formula	space group	experiment	method	volume [Å³ per atom]
RuCoCu4Au3	Imm2	-	PET-OMat-S (machine-learned potential)	14.2
Cd2GeSiP4	I-4	-	PBEsol	21.6
SrPdF6	No. 166	-	HSE06	13.4
YInGa2Al2N6	No. 5	-	LDA	12.4
Hf2S2SeTe	No. 6	-	rev-vdW-DF2	25.0
Zr5C2N3	No. 139	-	r2SCAN	12.5
Rb2PdH4	P42/mnm	volume = 20.60 Å³/atom (diffraction)	BLYP	23.0
Tl2CdSe2	No. 55	-	PBEsol	28.2